Computed values

red HgI$_{2}$
functional: HSE06+D3
V/N: 38.6 Å³ per atom
expt.: volume 39.46 Å³/atom (diffraction)

intermetallic YRh$_{4}$Be$_{6}$ [P$\bar{6}$m2]
functional: r²SCAN
V/N: 12.3 Å³ per atom

Tl$_{3}$(TeO$_{3}$)F [R3m]
functional: r²SCAN
V/N: 21.3 Å³ per atom

Mg2Ir3Ge [P4/mmm]
functional: r²SCAN
V/N: 14.4 Å³ per atom

YbIrIn5 [P4/mmm]
functional: r²SCAN
V/N: 22.9 Å³ per atom
expt.: volume 22.57 Å³/atom (diffraction)

lithium iron fluoride (Li$_{3}$FeF$_{6}$) [Fm$\bar{3}$m]
functional: r2SCAN+U
V/N: 11.2 Å³ per atom

Sb$_{2}$(AsO$_{4}$)(PO$_{4}$) [P$\bar{1}$]
functional: r²SCAN
V/N: 14.7 Å³ per atom

NaLaCu2Sb2 [P-3m1]
functional: r²SCAN
V/N: 24.1 Å³ per atom

AsTeIO$_{7}$ [Pc]
functional: r2SCAN+D4
V/N: 14.4 Å³ per atom

Tb-Ni-Sn compound TbNi2Sn2 [P4/nmm]
functional: r²SCAN
V/N: 19.1 Å³ per atom

CaGa2 [P63/mmc]
functional: r²SCAN
V/N: 21.0 Å³ per atom

barium lead sulfide (Ba$_{3}$PbS$_{4}$) [Pm$\bar{3}$m]
functional: r2SCAN+rVV10
V/N: 31.1 Å³ per atom

B2 TiTc
functional: r²SCAN
V/N: 14.8 Å³ per atom
expt.: volume 15.04 Å³/atom (diffraction)

silver mercury arsenide (Ag$_{2}$HgAs$_{2}$) [Cmcm]
functional: r2SCAN+rVV10
V/N: 24.8 Å³ per atom

lithium cadmium oxide (Li$_{5}$CdO$_{3}$) [P2/m]
functional: HSE06
V/N: 10.6 Å³ per atom

K4Cl [P-3m1]
functional: GGA-PBE
V/N: 57.2 Å³ per atom